Crystal  Space group  Case  Functional  Remark  Result  lab value
AgNiSb2  P-3m1  -  PBEsol  -  resistivity at 300 K 10.4 μΩ cm  -
tetragonal SnTaBa₂O₆  P4/mmm  under an applied pressure of 4 GPa  HSE06  -  density of states within about 0.2 eV of the Fermi level 0.083 states/eV per atom  -
monoclinic AlGa₃As₄  Pm  -  PBE0  -  theoretical band gap 2.16 eV  Ga0.75Al0.25As (alloy, F-43m): band gap 1.81 eV (film, 300 K, direct, reflectivity)
monoclinic ZnCd₂MgO₄  Pm  -  PBEsol  -  formation energy -1.53 eV per atom  -
KZrF5  Immm  -1% biaxial strain in the (001) plane  HSE06  -  theoretical band gap 8.32 eV  -
V2Co  Fmmm  -  PBEsol+SOC  -  theoretical band gap 0.00 eV  -
tetragonal SnTa  I4/mmm  -  vdW-DF3-opt1  -  density of states within about 0.4 eV of the Fermi level 0.705 states/eV per atom  -
brookite (TiO₂)  -  sheared by +4.5% between the [100] and [001] axes  r2SCAN  without LO-TO splitting  highest zone-center phonon frequency 863 cm⁻¹  unstrained TiO2 (rutile, P42/mnm): highest zone-centre phonon 826 cm⁻¹ (Raman)
orthorhombic BAl₃N₃P  Amm2  -  r2SCAN  without LO-TO splitting  highest zone-center phonon frequency 813 cm⁻¹  -
monoclinic InPd₂F₈  C2/m  -1% axial strain in the [010] direction  LDA  -  volume 12.4 Å³ per atom  -
monoclinic AlB₂N₃  Cm  under an applied pressure of 4 GPa  HSE06+BSE  -  binding energy of the lowest direct exciton 0.365 eV; energy of the lowest bright exciton 4.223 eV; refractive index at 589 nm with excitons 2.305  -
CdFe2SiP  I4mm  -  MACE-MPA-0 (machine-learned potential)  -  volume 14.0 Å³ per atom  -
MgTiF6  Fm-3m  -  r2SCAN  without LO-TO splitting  highest zone-center phonon frequency 681 cm⁻¹  -
trigonal Ti₂NbC₂N  P3m1  lattice parameters set to HfTi₂C₂N values  LDA  -  density of states within about 0.2 eV of the Fermi level 0.351 states/eV per atom  -
trigonal Sc₃As₂S  P3̄m1  -  MACE-MPA-0 (machine-learned potential)  -  formation energy -1.56 eV per atom  -
Ca3PtO4  I4/mmm  -  r2SCAN  doubtful  hole mass (harmonic mean over directions) 1.889 m_e  -
tetragonal Ag₂LiSbS₄  I4̄  -1% axial strain in the [110] direction  DD-r2SCANH  -  theoretical band gap 2.31 eV  -
orthorhombic WV₃Si₂  Fmm2  lattice parameters set to Ta₃WSi₂ values  TM  -  density of states within about 0.2 eV of the Fermi level 1.097 states/eV per atom  -
monoclinic ZrGe₂O₆  Cm  -  PBEsol  doubtful  hole mass (harmonic mean over directions) 2.748 m_e  -
hcp Ti  -  (101̄0)-plane biaxial strain: +1.5%  r2SCAN  -  density of states within about 0.2 eV of the Fermi level 0.982 states/eV per atom; mean Fermi velocity 2.981 10⁵ m/s; Drude plasma energy (mean over directions) 3.797 eV; resistivity times mean free path, ρλ (mean over directions) 12.25 10⁻¹⁶ Ω m²; energy relative to the unstrained cell 4.935 meV/atom; mean in-plane stress, positive in tension 2.920 GPa  unstrained Ti (P63/mmc): plasma energy 2.52 eV (Drude fit by eye to infrared optical constants)
Cu2ZnIn2Se3S2  Cm  -  PBEsol+D3(BJ)  doubtful: it includes the strain energy of another functional's geometry  energy of mixing from Cu2ZnIn2S5 and Cu2ZnIn2Se5 in the Cm structure -0.359 meV/atom  -
hexagonal ZnCaOS  P6₃mc  -1.5% axial strain in the [112̄0] direction  r2SCAN+D3(BJ)  -  static dielectric constant 9.8  -
hexagonal Sn₂InTi₆  P6̄2m  -  OFR2  -  volume 18.7 Å³ per atom  -
rhombohedral Ba₂NaKBr₆  R3  (0001)-plane biaxial strain: +1.5%  PBEsol  -  energy relative to the unstrained cell 1.147 meV/atom; mean in-plane stress, positive in tension 0.324 GPa  -
InGaAl2N4  R-3m  at 5 GPa  PBEsol  -  theoretical smallest direct gap 2.589 eV  -
rhombohedral Zn₂STe  R3m  (101̄0)-plane biaxial strain: +3%  r2SCAN  -  volume 24.8 Å³ per atom  -
hexagonal AlTa₃C₂  P6₃/mmc  under an applied pressure of 8 GPa  r2SCAN  -  lattice constant a 3.057 Å; lattice constant c 18.98 Å; density 12.84 g/cm³; mean distance to the nearest neighbour 2.280 Å; shortest distance from C to its first shell of neighbours 2.170 Å; longest distance from C to its first shell of neighbours 2.193 Å  AlTa3C2 (MAX phase, P63/mmc) at ambient pressure: a = 3.09, c = 19.15 Å; AlTa3C2 (P63/mmc) at ambient pressure: density 12.2 g/cm³ (theoretical density from lattice parameters)
monoclinic Pb₂Sr₂Ge₂Sb₃As  Cm  -  r2SCAN  -  mean distance from Ge to its 6 nearest neighbours 3.095 Å; mean distance from Pb to its 6 nearest neighbours 3.204 Å  -
Sr2IrGe  R3m  -  PBEsol  -  formation energy -0.47 eV per atom  -
orthorhombic NiTa₂Si₂  Immm  -  r2SCAN  -  density 11.37 g/cm³; mean distance to the nearest neighbour 2.407 Å; lattice constant a 3.619 Å; lattice constant b 5.015 Å; lattice constant c 7.672 Å; mean distance from the Ta site to its 15 nearest neighbours 2.898 Å  -
rhombohedral InLu₂S  R3̄m  -  SOGGA  -  formation energy -1.19 eV per atom  -
monoclinic NbAg₃S₂TeSe  Cm  (001)-plane biaxial strain: +2%  PBEsol  -  static dielectric constant 6.4  -